DFT results

At the r2SCAN level, Ca₅YGe₃ (space group Pnma, #62) shows an enthalpy of formation of -0.7 eV atom⁻¹. At the r2SCAN+rVV10 level, Tl2O (space group P63/mmc) shows an enthalpy of formation of -0.6 eV atom⁻¹. Measurements on Tl2O (R-3m) find a formation enthalpy of -179 kJ/mol. At the r2SCAN+U level, titania (space group C2/m, #12) shows an enthalpy of formation of -3.3 eV atom⁻¹. When TiO2 (phase not stated) is measured, the formation enthalpy is -944 kJ/mol (298 K). At the r2SCAN level, MgGa3Te4 (space group P-3m1) shows an enthalpy of formation of -0.5 eV atom⁻¹. At the r2SCAN level, LiSc₃Zn₄ (space group I4₁/amd, #141) (non-spin-polarized) shows an enthalpy of formation of -0.3 eV atom⁻¹. According to r2SCAN, RbZr₂Ir₃Pt₂Al₂As₂ (space group P-3m1, #164) has an enthalpy of formation of -0.9 eV atom⁻¹. At the r2SCAN level, Ti3MoN4 (space group Pm-3m) shows an enthalpy of formation of -1.5 eV atom⁻¹. According to r2SCAN+U, Ge₇V₃O₂₀ (space group Cmmm, #65) has an enthalpy of formation of -2.1 eV atom⁻¹. At the r2SCAN level, MgTaON (space group P63mc) shows an enthalpy of formation of -1.9 eV atom⁻¹. At the r2SCANh level, Y₈AgIn₇O₂₄ (space group P-1, #2) shows an enthalpy of formation of -2.7 eV atom⁻¹. At the r2SCAN+rVV10 level, RbGaSe₃ (space group C2/m, #12) shows an enthalpy of formation of -0.9 eV atom⁻¹. According to r2SCAN+rVV10, SnS (space group R3m) has an enthalpy of formation of -0.4 eV atom⁻¹. Measurements on SnS (Pnma) find a formation enthalpy of -100 kJ/mol, or -0.518 eV/atom (298 K).